{"compound": "ZrNH", "space_group": "No. 216", "method": "DFT-LDA", "enthalpy of formation [eV per atom]": -1.42}
{"compound": "intermetallic AgCu5", "space_group": "No. 189", "method": "r²SCAN", "enthalpy of formation [eV per atom]": 0.08}
{"compound": "In2CO", "space_group": "P-4m2", "method": "HSE", "remark": "doubtful: it includes the strain energy of another functional's geometry", "enthalpy of formation [eV per atom]": -0.18}
{"compound": "CaGa2Se4", "space_group": "Cccm", "method": "r²SCAN", "enthalpy of formation [eV per atom]": -1.17}
{"compound": "intermetallic BaMgAuGa2", "space_group": "No. 44", "method": "GGA-PBEsol", "enthalpy of formation [eV per atom]": -0.53}
{"compound": "Sr2PtAl", "space_group": "Amm2", "method": "HSE", "enthalpy of formation [eV per atom]": -0.64}
{"compound": "ordered ZnS0.5Se0.25Te0.25", "space_group": "No. 82", "method": "r²SCAN", "enthalpy of formation [eV per atom]": -0.82}
{"compound": "lanthanum lutetium aluminum sulfide La2LuAlS6", "space_group": "No. 146", "method": "r²SCAN", "enthalpy of formation [eV per atom]": -2.11}
{"compound": "LiNbO3 (lithium metaniobate)", "space_group": "No. 99", "method": "RPA@r2SCAN", "enthalpy of formation [eV per atom]": -2.62, "observed": "LiNbO3 (rhombohedral, R3c): formation enthalpy -1342 kJ/mol, or -2.782 eV/atom (powder, 298 K, oxide melt solution calorimetry with thermochemical cycle)"}
{"compound": "SnGe3Pb8", "space_group": "P3m1", "method": "PET-MAD-S 1.6 (machine-learned potential)", "enthalpy of formation [eV per atom]": 0.22}
{"compound": "potassium silver chloride KAg2Cl3", "space_group": "No. 71", "method": "r²SCAN", "enthalpy of formation [eV per atom]": -1.16}
{"compound": "Co8N", "space_group": "Fm-3m", "method": "r²SCAN", "enthalpy of formation [eV per atom]": 0.06}
{"compound": "intermetallic SrAg3Ga2", "space_group": "No. 191", "method": "HSE", "enthalpy of formation [eV per atom]": -0.24}
{"compound": "TaNO", "space_group": "C2/m", "method": "GGA-PBEsol", "enthalpy of formation [eV per atom]": -1.97}
{"compound": "BeAg2IBr3", "space_group": "Cm", "method": "GGA-PBEsol", "enthalpy of formation [eV per atom]": -0.67}
{"compound": "potassium silver oxide KAgO2", "space_group": "No. 12", "method": "WC", "remark": "doubtful: it includes the strain energy of another functional's geometry", "enthalpy of formation [eV per atom]": -0.69}
{"compound": "titanium platinum nitride Ti3PtN", "space_group": "No. 221", "method": "MACE-MPA-0 (machine-learned potential)", "enthalpy of formation [eV per atom]": -1.23}
{"compound": "Pb4CdSTe4", "space_group": "No. 160", "method": "rev-vdW-DF2", "enthalpy of formation [eV per atom]": -0.50}
{"compound": "Ga2Te5 (digallium pentatelluride)", "space_group": "No. 87", "method": "r²SCAN", "enthalpy of formation [eV per atom]": -0.30}
{"compound": "intermetallic HfVAl", "space_group": "No. 129", "method": "WC", "remark": "doubtful: it includes the strain energy of another functional's geometry", "enthalpy of formation [eV per atom]": -0.18}
{"compound": "intermetallic Mg5Co", "space_group": "No. 123", "method": "r²SCAN", "enthalpy of formation [eV per atom]": 0.13}
{"compound": "Cu2SnSb2", "space_group": "R-3m", "method": "r²SCAN", "enthalpy of formation [eV per atom]": 0.17}
{"compound": "InHSe", "space_group": "No. 2", "method": "SCAN+rVV10", "remark": "doubtful: it includes the strain energy of another functional's geometry", "enthalpy of formation [eV per atom]": -0.39}
{"compound": "Ga4NP2Bi", "space_group": "No. 25", "method": "HSE", "enthalpy of formation [eV per atom]": -0.10}